Simulation summary

Compound, Symmetry, Case, experiment, Theory, Remark, Result
eta-Sn4Au, Ccce, -, -, HSEsol, -, density of states within about 0.2 eV of the Fermi level 0.379 states/eV per atom
Zn3MgSSe3, Cm, "neutral antisite magnesium on the zinc sublattice (site 1 of 3), 32-atom cell, from the pure elements", -, TM, doubtful: it includes the strain energy of another functional's geometry, defect formation energy -1.29 eV
TaSSe, -, "neutral sulfur monovacancy in a sheet, 36-atom cell", -, DFT-r2SCAN, doubtful, work function 5.57 eV
Ga4Ba, I4/mmm, "(100) face, 6.8 Å film", -, DFT-PBEsol, -, density of states within about 0.2 eV of the Fermi level 0.527 states/eV per atom
BaCaCo5Ge4, Cm, -, -, DFT-PBEsol, -, net moment 0.08 μB per atom
1T-SiTe2, P-3m1, "copper at the silicon position, 1 in 9", -, DFT-HSE06, doubtful: it includes the strain energy of another functional's geometry, substitution energy 0.27 eV
Ga4NP2As, P3m1, "neutral antisite gallium on the arsenic sublattice, 32-atom cell", -, r²SCAN+D3(BJ)-ATM, -, density of states within about 0.4 eV of the Fermi level 0.065 states/eV per atom
Ni3Si4, R-3m, "(10-11) face, 9.3 Å film", -, DFT-r2SCAN, -, surface energy 1.54 J/m²
Ti2ZrHfN4, R-3m, -, -, DFT-PBEsol, -, energy of formation -1.88 eV per atom
PdTa3, Pm-3n, "neutral carbon in an interstitial position, 32-atom cell, Pd-rich", -, DFT-HSE06, doubtful: it includes the strain energy of another functional's geometry, defect formation energy 1.43 eV
ThSi2-type YSi2, I41/amd, "Pb substituting for Si, 1 in 20", -, DFT-r2SCAN, -, substitution energy 1.53 eV
LiO2, Pbca, "(001) face, 7.4 Å film", -, DFT-PBEsol, -, surface energy 0.33 J/m²
Sc8TeSe7, C2/m, -, -, PET-MAD-S 1.6 (machine-learned potential), -, bulk modulus 86 GPa
Ti6WIr5, Cmmm, "neutral Ir vacancy (site 1 of 3), 36-atom cell", -, vdW-DF2, -, density of states within about 0.4 eV of the Fermi level 0.768 states/eV per atom
In3GaAl2P6, Cm, "neutral P-on-Al antisite (site 2 of 2), 36-atom cell, from the pure elements", -, DFT-r2SCAN, -, defect formation energy 3.38 eV
Pt3Al, I4/mcm, "Ni substituting for Al, 25% Ni", -, DFT-r2SCAN, -, density of states within about 0.4 eV of the Fermi level 0.781 states/eV per atom; spin polarisation near the Fermi level -15.77 %; largest spin moment on one atom 1.181 μB
AlB2-type ScB2, P6/mmm, "tin at the scandium position, 1 in 8", -, SCAN+rVV10, doubtful: it includes the strain energy of another functional's geometry, substitution energy 4.69 eV
Al18Ni3TiTa2, C2, -, -, DFT-HSE06, -, energy of formation -0.30 eV per atom
PdV4, Fmmm, "(010) face, 4.2 Å film", -, r²SCAN+D3(BJ)-ATM, -, density of states within about 0.2 eV of the Fermi level 1.089 states/eV per atom
Al2MnV, -, "(110) thin film, about 12 Å thick, with In for the outermost Al", -, DFT-r2SCAN, doubtful, net moment 0.14 μB per atom
Al4PtRu, R-3m, -, -, PET-OMAD-S (machine-learned potential), -, lowest optical phonon at the zone centre (negative if imaginary) 82.97 cm⁻¹
BiSrO2Cl, P2_1/m, "(010) face, 8.4 Å film", bulk BiSrO2Cl (Cmcm): band gap = 3.5 eV (powder), DFT-HSE06, -, computed band gap 4.41 eV
SnFr2I4, I4/mmm, "(100) face, 9.2 Å film", -, MS0, doubtful: it includes the strain energy of another functional's geometry, surface energy 0.09 J/m²
La2AgAl7, P-4m2, "neutral Al vacancy (site 3 of 5), 40-atom cell", -, DFT-r2SCAN, -, density of states within about 0.4 eV of the Fermi level 0.302 states/eV per atom
PdCa2, P-62m, "(10-10) face, 6.8 Å film", -, DFT-r2SCAN, -, ionization potential 2.73 eV
Mo4Nb3, R3m, "neutral molybdenum monovacancy (next to 7 Mo and 7 Nb), 28-atom cell", -, r²SCAN+SOC, -, density of states within about 0.4 eV of the Fermi level 0.755 states/eV per atom
Rh7FeMn4Si4, P-43m, -, -, DFT-PBEsol, -, density of states within about 0.4 eV of the Fermi level 0.455 states/eV per atom; spin polarisation near the Fermi level 23.05 %; largest spin moment on one atom 3.473 μB
Al3CuNb2, P6_3/mmc, "(10-10) face, 4.4 Å film", -, DFT-PBEsol, "doubtful: the k-mesh, or the interpolation on it, may be too coarse", work function 4.28 eV
CsZnInP2, C2/m, "(010) surface, 6.2 Å film", -, BEEF-vdW, doubtful: the gap is so narrow that the bands may be crossed or inverted, computed band gap 0.12 eV
BaSiP2O8, C2/m, "Br substituting for O (4-fold site), 1 in 24", -, TASK, -, net spin moment of the cell 1.001 μB; largest spin moment on one atom 0.332 μB
GaZnFe4, C2/m, "(110) face, 7.0 Å film", -, DFT-HSE06, doubtful: it includes the strain energy of another functional's geometry, surface energy 1.11 J/m²
PbB2O3F2, P31m, "neutral Cu interstitial, 24-atom cell", -, rMGGAC, -, net spin moment of the cell 1 μB; largest spin moment on one atom 0.333 μB